How well do first-principles methods describe ZrTiSe4 (P2/m)?

### Volume
| source | value | notes |
|---|---|---|
| optB88-vdW | 24.38 Å³/atom | calculated |
| vdW-DF-C09 | 22.89 Å³/atom | calculated |
| vdW-DF2 | 26.88 Å³/atom | calculated |
| r2SCAN+rVV10 | 23.85 Å³/atom | calculated |
| rVV10 | 24.22 Å³/atom | calculated |
| r2SCAN+D3(BJ) | 23.67 Å³/atom | calculated |
| HSE06+D3 | 22.04 Å³/atom | calculated |
| optB86b-vdW | 23.29 Å³/atom | calculated |
| HSE06+D3(BJ) | 22.02 Å³/atom | calculated |
| r2SCAN+D3 | 23.69 Å³/atom | calculated |
| vdW-DF3-opt2 | 23.15 Å³/atom | calculated |
| r2SCAN+D4 | 24.21 Å³/atom | calculated |
| rev-vdW-DF2 | 23.25 Å³/atom | calculated |
| LDA | 21.86 Å³/atom | calculated |
| lab | 23.13 Å³/atom | diffraction |